We ran r²SCAN0+SOC on orthorhombic perovskite MgTiO3 and found that its cell volume per atom is 9.6 Å^3/atom. Experiment gives MgTiO3 (R-3) a volume of 10.25 Å³/atom (diffraction).
When IrAl5 [Pmmm] is calculated with DFT-HSE06, the cell volume per atom is 15.0 Å^3/atom.
When tetragonal Ge13C [I-4m2] (under biaxial strain of -1% in the (001) plane) is calculated with DFT-HSE06, the cell volume per atom is 20.9 Å^3/atom.
We ran PET-MAD-S 1.6+D3(BJ) (machine-learned potential) on triclinic Zn4SeS3Br4 [P1] and found that its cell volume per atom is 24.3 Å^3/atom.
We ran DFT (LDA) on orthorhombic V2Ir3 [Immm] (under 12 GPa pressure) and found that its cell volume per atom is 13.0 Å^3/atom.
When NiSe [P42/mmc] is calculated with DFT-PBEsol, the cell volume per atom is 18.2 Å^3/atom. In the lab, NiSe (P63/mmc) shows a volume of 15.51 Å³/atom (diffraction).
We ran MACE-MPA-0 (machine-learned potential) on triclinic ordered Sr3Al2As2.5P1.5 [P1] and found that its cell volume per atom is 26.4 Å^3/atom.
We ran PET-OMat-S (machine-learned potential) on rhombohedral Ag2InSnSb2 [R3m] (uniaxial [0001] strain of -0.75%) and found that its cell volume per atom is 26.4 Å^3/atom.